When RaAuSeF (space group P4/nmm) (-1.5% biaxial strain in the (110) plane, other dimensions held) is calculated with DFT-LDA (remark: doubtful: the gap is so narrow that the bands may be crossed or inverted), the computed band gap is 0.07 eV.
When Pt₃Si₂Sr (space group P6/mmm) is calculated with optB88-vdW, the computed band gap is 0.00 eV.
We ran HSE06 hybrid DFT on ordered Hf₀.₂Ti₀.₈Se₂ (space group P3̄m1) (on the lattice of HfZr4Se10) and found that its computed band gap is 0.66 eV.
We ran HSE12 on SrMgPtGe2 (space group I-4m2) and found that its computed band gap is 0.00 eV.
We ran HSE06 hybrid DFT on InO₄W (space group P2₁/c) and found that its computed band gap is 0.00 eV.
When Ge₆Ta₂Zr (space group C222) is calculated with HSE06 hybrid DFT, the computed band gap is 0.00 eV.
When ordered Al₀.₂₅In₀.₇₅P (space group P4̄3m) (-3% uniaxial strain along [111]) is calculated with HSE06 hybrid DFT, the computed band gap is 1.97 eV. In experiments on Al0.25In0.75P (alloy, P63mc), the band gap is 2.05 eV (nanostructure, 300 K, cathodoluminescence).
When As₂Ga₃P₂Sb (space group P3m1) (at 4 GPa) is calculated with HSE06 hybrid DFT, the computed band gap is 0.00 eV.
When ZrIrAuZn (space group I-4m2) is calculated with r2SCAN meta-GGA, the computed band gap is 0.00 eV.
When Ir₃Rh (space group P4/mmm) is calculated with PBEsol+DMFT, the computed band gap is 0.00 eV.
We ran QSGW on HfN₂Zn (space group P3m1) and found that its computed band gap is 3.75 eV.
We ran CAM-B3LYP on α-AlNaO₂ (space group R3̄m) and found that its computed band gap is 10.26 eV.
When low-temperature orthorhombic NaCN (space group Pmmn) is calculated with DD-PBE0, the computed band gap is 9.65 eV.
When Sc2HfAlC (space group P4/mmm) is calculated with HSE06 hybrid DFT, the computed band gap is 0.00 eV.
When C54-Si₂Ti (-1.2% uniaxial strain along [100]) is calculated with r2SCAN meta-GGA, the computed band gap is 0.00 eV. Experiment gives unstrained Si2Ti (face-centred orthorhombic, Fddd) a band gap of 0 eV (a metal, no gap).
When SnTa₂ (space group I4/mmm) is calculated with HSEsol, the computed band gap is 0.00 eV.
We ran DFT (PBEsol) on ordered Hg₀.₅Zn₀.₅PbAs₂ (space group I4̄) and found that its computed band gap is 0.00 eV.
We ran r2SCAN meta-GGA on Li₂Mg₂SnTe₄ (space group C2/m) and found that its computed band gap is 1.23 eV.
We ran DFT-LDA on AgBS2 (space group I-42d) (-1% biaxial strain in the (001) plane) and found that its computed band gap is 1.87 eV.
When BN₄PSi (space group R3) (+1.5% biaxial strain in the (10-10) plane) is calculated with sX-LDA, the computed band gap is 5.19 eV.
When BeCa₂N₂ (space group I4/mmm) is calculated with TASK, the computed band gap is 2.45 eV.
We ran HSE06 hybrid DFT on BrLaO₄Sb₂ (space group P4/mmm) and found that its computed band gap is 1.33 eV.
We ran HSE06 hybrid DFT on Al₅Cu₄Ru (space group P4/m) and found that its computed band gap is 0.00 eV.
We ran HSE12s on TaNbAsP (space group Pmm2) (-3% biaxial strain in the (001) plane, other dimensions held) and found that its computed band gap is 0.00 eV.
When CGe₂SiSn₄ (space group Amm2) (-1.6% uniaxial strain along [100]) is calculated with r2SCAN+D3(BJ)-ATM, the computed band gap is 0.00 eV.
We ran GW (G₀W₀@r2SCAN) on Cd₂S₃Zn (space group P6₃mc) and found that its computed band gap is 2.49 eV.
We ran evGW@r2SCAN on SSeTi (space group Pnma) (on the lattice of ZrSSe) and found that its computed band gap is 1.52 eV.
We ran B3PW91 on ordered CsK₀.₇₅Rb₀.₂₅Te (space group P4̄3m) and found that its computed band gap is 3.08 eV.
When Mg₂Pb₃Se₃Te₃Zn (space group P31m) is calculated with HSE06 hybrid DFT, the computed band gap is 1.50 eV.
We ran SOGGA on BMg₃N₃ (space group P6₃/mmc) (at 4 GPa) and found that its computed band gap is 1.26 eV.
When ordered Ba₀.₂₅Sr₀.₅Ca₀.₂₅Se (space group Cmmm) (+0.75% biaxial strain in the (010) plane) is calculated with TPSSh, the computed band gap is 2.75 eV.
When CdInSc₂ (space group Fm3̄m) is calculated with HISS, the computed band gap is 0.00 eV.